How well do first-principles methods describe Hf2Ga3 (Fdd2)?

Volume: calculated: DFT-r2SCAN 17.37 Å³/atom; DFT-PBE 17.82 Å³/atom | experiment: 17.53 Å³/atom (diffraction)